With BLYP, we obtain for cubic double perovskite Ba2MgWO6 a lattice constant a of 8.267 Å. Experimentally, it has a = 8.134 Å (295 K, X-ray diffraction). With rVV10, we obtain for GdVO4 (space group I41/amd) a m_spin(Gd) of 6.82 Bohr magnetons. Calculations on alpha-MnS (space group Fm-3m) with DFT (LDA) yield a lattice constant a of 4.800 Å. Experimentally, it has a = 5.225 Å (NaCl-type). Calculations on CaCu5-type LaNi5 with r2SCAN+D4 yield an elastic tensor component C33 of 288 GPa, an elastic tensor component C44 of 68.0 GPa and an elastic tensor component C66 of 52.3 GPa. Experiment gives it a C33 of 230 GPa (hexagonal) and a C44 of 59.9 GPa (hexagonal). With revPBE, we obtain for SrB4O7 (space group Pmn2_1) a lattice constant a of 10.909 Å, a length of lattice vector b of 4.501 Å and a length of lattice vector c of 4.310 Å. In the lab, SrB4O7 (Pmn21) shows a = 10.706, b = 4.431, c = 4.237 Å (diffraction, on the paper's own axes). With hybrid DFT (HSE06), we obtain for OsO4 (space group C2/c) a calculated band gap E_g of 5.16 eV. With BLYP, we obtain for MAX-phase V2GeC a total magnetic moment per atom of 0.00 μB/atom. Calculations on LaTi2Al20 (space group Fd-3m) with BEEF-vdW yield a longitudinal sound speed c_l of 7.31 km s⁻¹, a v_T of 4.45 km s⁻¹ and a T_Debye of 565 K. With BLYP, we obtain for scheelite-type CaWO4 a lattice constant a of 5.361 Å and a length of lattice vector c of 11.680 Å. In experiments on it, a = 5.257, c = 11.372 Å (scheelite). Calculations on BaNiF4 (space group Cmc2_1) with r2SCAN+rVV10 yield a binding energy per atom relative to free atoms of 5.06 eV per atom. With PBE+D3, we obtain for half-Heusler HfPdSn (space group F-43m) a calculated band gap E_g of 0.40 eV. With hybrid DFT (HSE06), we obtain for ScCo2 (space group Fd-3m) a mean atomic volume of 15.0 Å^3/atom. In experiments on it, the volume is 13.63 Å³/atom (diffraction). With r2SCANh, we obtain for CsInTe2 (space group C2/c) a calculated minimum direct band gap of 2.41 eV. Calculations on MoI2 (space group Cmce) with r2SCAN+U+rVV10 yield a calculated minimum direct band gap of 2.11 eV. With revTPSS, we obtain for Pb5Ge3O11 (space group P3) a lattice constant a of 10.310 Å and a length of lattice vector c of 10.763 Å. Measurements on Pb5Ge3O11 (P3) find a = 10.19, c = 10.624 Å (ferroelectric, trigonal P3). Calculations on α-Zr (space group P63/mmc) with OFR2 yield a bulk modulus of 96 GPa. When it is measured, the bulk modulus is 93.55 GPa (alpha (hcp), hydrostatic synchrotron XRD in diamond anvil cell).